Relaxed structures from a DFT study of Gd on Mo's site in MoS2 (R3m)

They can include metastable forms and reference structures, such as a clean host or a free molecule. Learned potentials proposed many of the starting structures, and made any amorphous part.

A periodic cell (GdMo15S32, net moment 3 μB), relaxed in HSE06:
48
Lattice="6.3508 -3.6667 -6.1949 0 7.3333 -6.1949 6.3508 3.6667 6.1949" pbc="T T T"
Gd 6.355 3.666 -12.379
S 6.354 -1.584 -7.796
S 4.758 0.983 -7.751
S 7.95 0.984 -7.751
S 3.231 3.63 -7.757
S 9.477 3.63 -7.757
S 6.354 3.666 -7.755
S 1.804 6.298 -7.802
S 10.906 6.299 -7.802
S 4.827 6.397 -7.755
S 7.881 6.396 -7.755
Mo 4.756 -0.782 -6.196
Mo 7.953 -0.782 -6.196
Mo 3.18 1.837 -6.198
Mo 6.355 1.865 -6.198
Mo 1.703 4.51 -6.2
Mo 11.006 4.51 -6.201
Mo 4.796 4.571 -6.2
Mo 7.914 4.571 -6.201
Mo 3.298 7.275 -6.201
Mo 9.412 7.275 -6.201
S 6.354 -1.574 -4.591
S 4.756 0.988 -4.64
S 7.953 0.988 -4.64
S 3.234 3.628 -4.64
S 9.476 3.629 -4.64
S 6.355 3.669 -4.647
S 1.819 6.289 -4.591
S 10.89 6.289 -4.592
S 4.831 6.395 -4.642
S 7.879 6.395 -4.642
S 3.158 1.83 -1.511
S 6.354 1.841 -1.539
S 9.549 1.831 -1.511
S 4.773 4.581 -1.537
S 7.934 4.581 -1.537
S 6.354 7.358 -1.512
Mo 6.355 0 -0.004
Mo 4.769 2.751 -0.001
Mo 7.94 2.751 -0.001
Mo 3.178 5.504 -0.003
Mo 6.355 5.503 -0.001
S 3.156 1.825 1.503
S 6.354 1.839 1.539
S 9.552 1.825 1.502
S 4.774 4.582 1.538
S 7.935 4.581 1.538
S 6.354 7.365 1.499

A periodic cell (GdMo15S32, net moment 1 μB), relaxed in DD-RSH-CAM with forces of up to 0.12 eV/Å left:
48
Lattice="6.3508 -3.6667 -6.1949 0 7.3333 -6.1949 6.3508 3.6667 6.1949" pbc="T T T"
S 6.353 -1.576 -7.778
S 3.241 3.624 -7.758
S 9.465 3.622 -7.76
S 6.353 3.664 -7.754
S 1.826 6.291 -7.798
S 10.875 6.287 -7.798
S 4.833 6.4 -7.75
S 7.87 6.395 -7.76
S 4.76 0.984 -7.742
S 7.954 0.98 -7.743
Mo 4.764 -0.794 -6.193
Mo 7.951 -0.803 -6.193
Mo 3.183 1.839 -6.195
Mo 6.358 1.866 -6.194
Mo 1.717 4.519 -6.203
Mo 10.992 4.509 -6.204
Mo 4.797 4.57 -6.201
Mo 7.912 4.571 -6.202
Mo 3.299 7.293 -6.202
Mo 9.391 7.283 -6.204
S 6.354 -1.573 -4.609
S 4.758 0.99 -4.641
S 7.957 0.986 -4.642
S 3.243 3.628 -4.639
S 9.464 3.626 -4.639
S 6.354 3.672 -4.646
S 1.836 6.285 -4.603
S 10.862 6.279 -4.604
S 4.835 6.399 -4.649
S 7.869 6.393 -4.641
S 3.169 1.832 -1.517
S 6.355 1.845 -1.533
S 9.546 1.827 -1.513
S 4.776 4.588 -1.534
S 7.938 4.587 -1.533
S 6.351 7.37 -1.512
Mo 6.359 -0.002 -0.005
Mo 4.762 2.754 0.001
Mo 7.952 2.753 0.001
Mo 3.179 5.506 -0.001
Mo 6.359 5.512 0
Gd 6.348 10.97 0.002
S 3.167 1.825 1.51
S 6.356 1.841 1.533
S 9.547 1.819 1.506
S 4.777 4.589 1.538
S 7.937 4.588 1.538
S 6.351 7.38 1.495

A periodic cell (GdMo15S32, charge -1), relaxed in DD-RSH-CAM:
48
Lattice="6.3508 -3.6667 -6.1949 0 7.3333 -6.1949 6.3508 3.6667 6.1949" pbc="T T T"
S 6.354 -1.563 -7.772
S 6.354 3.666 -7.757
S 1.814 6.29 -7.787
S 10.896 6.291 -7.789
S 4.757 0.986 -7.745
S 7.951 0.986 -7.745
S 3.225 3.627 -7.747
S 9.483 3.627 -7.747
S 4.829 6.401 -7.746
S 7.879 6.4 -7.747
Mo 4.761 -0.798 -6.193
Mo 7.947 -0.798 -6.192
Mo 3.187 1.838 -6.196
Mo 9.522 1.838 -6.196
Mo 6.355 1.871 -6.197
Mo 1.673 4.521 -6.203
Mo 11.036 4.521 -6.205
Mo 4.797 4.568 -6.204
Mo 7.913 4.568 -6.205
Mo 3.285 7.284 -6.199
Mo 9.425 7.284 -6.202
S 3.229 3.633 -4.653
S 9.48 3.633 -4.654
S 4.832 6.396 -4.656
S 7.879 6.396 -4.656
S 6.354 -1.563 -4.612
S 4.757 0.992 -4.641
S 7.952 0.993 -4.641
S 6.355 3.674 -4.649
S 1.82 6.289 -4.612
S 10.888 6.289 -4.613
S 3.16 1.83 -1.509
S 6.353 1.844 -1.531
S 9.547 1.83 -1.511
S 4.768 4.58 -1.53
S 7.939 4.581 -1.531
S 6.354 7.341 -1.52
Mo 6.355 -0.001 -0.006
Mo 4.759 2.747 0.004
Mo 7.949 2.747 0.003
Mo 6.355 5.499 0.001
Gd 6.354 10.987 -0.002
S 3.159 1.823 1.509
S 6.355 1.838 1.535
S 9.549 1.823 1.507
S 4.769 4.584 1.537
S 7.94 4.583 1.537
S 6.354 7.351 1.503

A periodic cell (GdMo15S32, charge -2, net moment 1 μB), relaxed in DD-RSH-CAM:
48
Lattice="6.3508 -3.6667 -6.1949 0 7.3333 -6.1949 6.3508 3.6667 6.1949" pbc="T T T"
S 6.353 -1.58 -7.805
S 4.759 0.978 -7.752
S 7.947 0.979 -7.751
S 3.221 3.636 -7.752
S 9.485 3.636 -7.752
S 6.353 3.667 -7.758
S 1.802 6.298 -7.811
S 10.905 6.299 -7.813
S 4.82 6.4 -7.749
S 7.887 6.4 -7.749
Mo 4.756 -0.811 -6.205
Mo 7.95 -0.81 -6.204
Mo 3.189 1.841 -6.203
Mo 9.518 1.842 -6.202
Mo 6.354 1.866 -6.204
Mo 1.666 4.521 -6.208
Mo 11.042 4.523 -6.208
Mo 4.793 4.569 -6.207
Mo 7.915 4.57 -6.207
Mo 3.275 7.293 -6.206
Mo 9.433 7.295 -6.208
S 4.758 0.979 -4.652
S 7.948 0.98 -4.652
S 3.222 3.637 -4.657
S 9.485 3.638 -4.656
S 6.354 3.671 -4.655
S 4.821 6.398 -4.66
S 7.888 6.399 -4.66
S 6.353 -1.582 -4.604
S 1.804 6.298 -4.603
S 10.902 6.299 -4.602
S 3.164 1.83 -1.519
S 6.351 1.84 -1.537
S 9.54 1.831 -1.521
S 4.766 4.585 -1.537
S 7.939 4.585 -1.538
S 6.352 7.345 -1.525
Mo 6.354 -0.006 -0.009
Mo 4.76 2.75 -0.005
Mo 7.945 2.75 -0.006
Mo 6.353 5.502 -0.006
Gd 6.353 10.987 -0.014
S 3.159 1.824 1.499
S 6.354 1.838 1.527
S 9.547 1.825 1.497
S 4.766 4.585 1.529
S 7.941 4.585 1.528
S 6.353 7.354 1.497

A periodic cell (GdMo15S32, charge -3), relaxed in DD-RSH-CAM:
48
Lattice="6.3508 -3.6667 -6.1949 0 7.3333 -6.1949 6.3508 3.6667 6.1949" pbc="T T T"
Gd 6.355 3.67 -12.375
S 6.354 -1.609 -7.818
S 6.354 3.667 -7.753
S 1.782 6.312 -7.811
S 10.927 6.313 -7.811
S 4.763 0.962 -7.747
S 7.944 0.963 -7.747
S 3.217 3.644 -7.747
S 9.491 3.645 -7.746
S 4.808 6.403 -7.74
S 7.901 6.403 -7.74
Mo 4.749 -0.826 -6.198
Mo 7.96 -0.826 -6.198
Mo 3.194 1.843 -6.201
Mo 9.515 1.843 -6.201
Mo 6.355 1.859 -6.202
Mo 1.664 4.524 -6.198
Mo 11.045 4.525 -6.198
Mo 4.792 4.57 -6.201
Mo 7.918 4.571 -6.201
Mo 3.266 7.306 -6.196
Mo 6.355 7.321 -6.199
Mo 9.444 7.306 -6.196
S 4.763 0.968 -4.651
S 7.946 0.968 -4.651
S 3.221 3.639 -4.651
S 9.488 3.639 -4.651
S 6.354 3.666 -4.653
S 4.814 6.4 -4.654
S 7.895 6.4 -4.653
S 6.354 -1.59 -4.568
S 1.799 6.3 -4.572
S 10.911 6.3 -4.572
S 3.168 1.83 -1.515
S 6.353 1.836 -1.532
S 9.539 1.83 -1.515
S 4.766 4.587 -1.534
S 7.941 4.587 -1.534
S 6.353 7.352 -1.515
Mo 4.766 2.752 -0.002
Mo 7.943 2.752 -0.002
Mo 6.355 5.504 -0.002
S 3.165 1.828 1.505
S 6.354 1.835 1.531
S 9.543 1.828 1.504
S 4.765 4.588 1.53
S 7.944 4.587 1.53
S 6.354 7.355 1.502

A periodic cell (GdMo15S32, charge +1), relaxed in DD-RSH-CAM with forces of up to 0.13 eV/Å left:
48
Lattice="6.3508 -3.6667 -6.1949 0 7.3333 -6.1949 6.3508 3.6667 6.1949" pbc="T T T"
S 6.352 -1.577 -7.764
S 3.261 3.612 -7.774
S 9.443 3.612 -7.774
S 6.351 3.659 -7.755
S 1.85 6.275 -7.787
S 10.856 6.277 -7.788
S 4.838 6.397 -7.762
S 7.864 6.397 -7.764
S 4.75 0.973 -7.738
S 7.955 0.973 -7.738
Mo 4.748 -0.817 -6.191
Mo 7.958 -0.818 -6.19
Mo 6.352 1.858 -6.195
Mo 1.769 4.502 -6.203
Mo 10.936 4.503 -6.205
Mo 4.794 4.573 -6.204
Mo 7.91 4.573 -6.205
Mo 3.321 7.309 -6.205
Mo 6.352 7.321 -6.201
Mo 9.382 7.308 -6.207
S 6.352 -1.578 -4.621
S 4.748 0.981 -4.646
S 7.957 0.982 -4.647
S 3.263 3.616 -4.627
S 9.441 3.618 -4.628
S 6.353 3.669 -4.648
S 1.863 6.27 -4.614
S 10.841 6.271 -4.617
S 4.841 6.397 -4.641
S 7.864 6.397 -4.642
S 3.172 1.828 -1.527
S 6.351 1.849 -1.526
S 9.532 1.829 -1.528
S 4.778 4.595 -1.537
S 7.926 4.595 -1.537
S 6.352 7.409 -1.5
Mo 4.748 2.761 0
Mo 7.956 2.761 -0.001
Mo 3.185 5.51 -0.001
Mo 6.353 5.53 -0.004
Mo 9.52 5.509 -0.001
Gd 6.353 10.958 0.004
S 3.175 1.821 1.521
S 6.352 1.845 1.521
S 9.53 1.82 1.519
S 4.781 4.597 1.538
S 7.924 4.596 1.538
S 6.351 7.422 1.479

A periodic cell (GdMo15S32, net moment 3 μB), relaxed in DD-RSH-CAM:
48
Lattice="6.3508 -3.6667 -6.1949 0 7.3333 -6.1949 6.3508 3.6667 6.1949" pbc="T T T"
Gd 6.355 3.665 -12.378
S 6.354 -1.576 -7.8
S 7.951 0.985 -7.75
S 3.231 3.629 -7.756
S 9.476 3.629 -7.757
S 6.354 3.665 -7.754
S 1.81 6.295 -7.806
S 10.899 6.296 -7.807
S 4.828 6.396 -7.756
S 7.88 6.396 -7.756
S 4.757 0.984 -7.75
Mo 4.756 -0.782 -6.196
Mo 7.953 -0.782 -6.196
Mo 3.179 1.837 -6.197
Mo 6.355 1.865 -6.197
Mo 1.704 4.511 -6.2
Mo 11.005 4.511 -6.201
Mo 4.796 4.572 -6.2
Mo 7.914 4.572 -6.201
Mo 3.299 7.274 -6.201
Mo 9.411 7.274 -6.202
S 6.354 -1.567 -4.587
S 4.755 0.989 -4.64
S 7.954 0.989 -4.64
S 3.234 3.628 -4.64
S 9.475 3.628 -4.64
S 6.355 3.669 -4.648
S 1.826 6.286 -4.587
S 10.883 6.286 -4.587
S 4.832 6.395 -4.642
S 7.877 6.395 -4.642
S 3.157 1.831 -1.511
S 6.354 1.841 -1.54
S 9.55 1.831 -1.511
S 4.774 4.58 -1.537
S 7.934 4.581 -1.537
S 6.354 7.359 -1.513
Mo 6.355 0.001 -0.004
Mo 4.769 2.75 -0.001
Mo 7.94 2.75 -0.001
Mo 3.179 5.504 -0.003
Mo 6.355 5.505 -0.001
S 3.156 1.825 1.502
S 6.354 1.839 1.539
S 9.553 1.825 1.501
S 4.774 4.581 1.537
S 7.934 4.581 1.538
S 6.354 7.366 1.499
